DFT results

When NaIn3 (Pm-3m) (on the lattice of NaPb3) is calculated with LDA, the calculated Eg is 0.00 eV.

We ran PBE+D3(BJ) on ordered InTe0.5Se0.25S0.25 (P3m1) (ordered, space group P3m1, 12% unlike pairs) and found that its energy difference ΔE with respect to the P3m1 arrangement having 25% dissimilar-atom pairs is -0.708 meV per atom.

When AlGa2NSb2 (I-4m2) (ε_biax = -1% in the (110) plane) is calculated with PBE, the cell parameter a is 3.983 Å, the lattice parameter c is 17.21 Å, the crystal density is 5.160 g cm⁻³, the ⟨dNN⟩ is 2.393 Å, the minimum first-shell distance around Sb is 2.611 Å and the largest Sb–ligand distance in the first coordination shell is 2.642 Å.

When lithium hexafluoroarsenate (R-3) is calculated with PBEsol, the lowest optical phonon frequency at Γ (imaginary shown as negative) is 83.18 1/cm, the ε∞ (isotropic average) is 2.059, the n∞ (orientational average) is 1.435 and the birefringence Δn (ne − no) is 0.002.

We ran MACE-MPA-0 (machine-learned potential) on Nb4CN3 (Cm) and found that its bulk modulus B is 354 GPa.

When WNbO5 (Amm2) (ε_biax = +2.4% in the (001) plane, all other strains zero) is calculated with LDA, the mean density of states in a window of roughly ±0.2 eV centred on EF is 0.485 states/eV per atom.

We ran r2SCAN on Zr3SiO8 (C2/m) and found that its calculated minimum vertical band gap is 3.037 eV.

We ran WC on NiCo5HfGe6 (Cmm2) (at 5 GPa) and found that its mean density of states in a window of roughly ±0.4 eV centred on EF is 0.687 states/eV per atom, its DOS spin polarization near EF is 2.09 % and its largest local magnetic moment (spin contribution) is 0.166 Bohr magnetons.

When SbScSe2Te (R3m) is calculated with SevenNet-0+D3(BJ) (machine-learned potential) (remark: doubtful: it relaxed to a cell whose proportions differ from the given one's by over 8%), the lowest optical phonon frequency at Γ (imaginary shown as negative) is 29.21 1/cm.

When CdZn3S3Se (Cm) is calculated with r2SCAN, the V/N is 21.7 Å3/atom.

When LiAgCl2 (R-3m) ([0001] axis strained uniaxially by +1%) is calculated with PBEsol, the cell parameter a is 3.709 Å, the lattice parameter c is 18.66 Å, the crystal density is 4.161 g cm⁻³, the ⟨dNN⟩ is 2.611 Å, the minimum first-shell distance around Ag is 2.723 Å and the largest Ag–ligand distance in the first coordination shell is 2.723 Å.

We ran vdW-DF-cx on cesium nickel chloride (P63/mmc) ([0001] axis strained uniaxially by -1.2%) and found that its V/N is 25.4 Å3/atom. Measurements on unstrained CsNiCl3 (P63/mmc) find a volume of 25.93 Å³/atom (100 K, diffraction).

We ran PBEsol on L10 iron palladium (ferromagnetic) and found that its formation energy from the elements is -0.03 eV per atom.

We ran PET-OMat-S (machine-learned potential) on Ni2PtMn (Pmmm) and found that its lowest optical phonon frequency at Γ (imaginary shown as negative) is 108.2 1/cm.

When rutile germanium dioxide (ε_biax = -1.2% in the (001) plane) is calculated with r2SCAN, the calculated Eg is 2.34 eV. When unstrained GeO2 (rutile, P42/mnm) is measured, the band gap is 4.68 eV (10 K, optical absorption).

We ran PET-OMat-S+D3(BJ) (machine-learned potential) on Zn4Te3S (Cm) (remark: without LO-TO splitting) and found that its top zone-centre optical mode is 272 1/cm.

We ran r2SCAN on β-Ge3N4 (P63/m) (started as P63) and found that its calculated minimum vertical band gap is 2.351 eV.

We ran GW (G₀W₀@PBE) on clausthalite (lead selenide) and found that its calculated Eg is 0.60 eV. As measured, PbSe (Fm-3m) has a band gap of 0.27 eV (cubic, 300 K).

We ran PBEsol on Ga2HgBa2O6 (R-3m) and found that its formation energy from the elements is -1.76 eV per atom.

When Co4AlLiSe8 (F-43m) is calculated with PBEsol, the V/N is 18.2 Å3/atom.

We ran PET-MAD-S 1.6 (machine-learned potential) on Sc4InN5 (R-3m) (+1.5% biaxial strain in the (10-10) plane) and found that its elastic strain energy is 7.099 meV per atom and its avg. in-plane stress (+ = tension) is 6.327 GPa.

When Cu2ZnSnSe4 (I-42m) is calculated with PET-OMat-S (machine-learned potential), the V/N is 23.9 Å3/atom. When it is measured, the volume is 22.93 Å³/atom (diffraction).

When PbCuPF (P4/mmm) is calculated with PBE, the V/N is 19.6 Å3/atom.

We ran PBE on Cu3Se2 (P-421m) (-1% biaxial strain in the (001) plane) and found that its V/N is 17.7 Å3/atom. Measurements on unstrained Cu3Se2 (P-421m) find a volume of 17.54 Å³/atom (diffraction).

We ran SevenNet-l3i5 (machine-learned potential) on Ti2ZrPb3O9 (P4mm) (remark: without LO-TO splitting) and found that its top zone-centre optical mode is 895 1/cm.

We ran PBE on HfTiO4 (Pc) and found that its calculated minimum vertical band gap is 3.357 eV.

We ran PBEsol on MoFeSi2 (P21) ([010], [100] shear strain component = +4.5%) and found that its magnetic moment per atom is 0.05 μB/atom.

We ran revPBE on cubic CsPbBr3 (Pm-3m) and found that its calculated minimum vertical band gap is 1.867 eV.

We ran revPBE on rubidium graphite (Fddd) (remark: doubtful) and found that its mean density of states in a window of roughly ±0.4 eV centred on EF is 0.181 states/eV per atom.

When Ge5C3 (Amm2) (at 15 GPa) is calculated with HSE06, the calculated Eg is 0.00 eV.

When CdKSb (P4/nmm) is calculated with PBEsol (remark: doubtful), the lowest optical phonon frequency at Γ (imaginary shown as negative) is 35.78 1/cm.

We ran PBE+D3(BJ) on ordered Sb2Se1.5Te1.5 (Pmn21) and found that its harmonic mean of the directional hole effective masses is 0.755 m_e.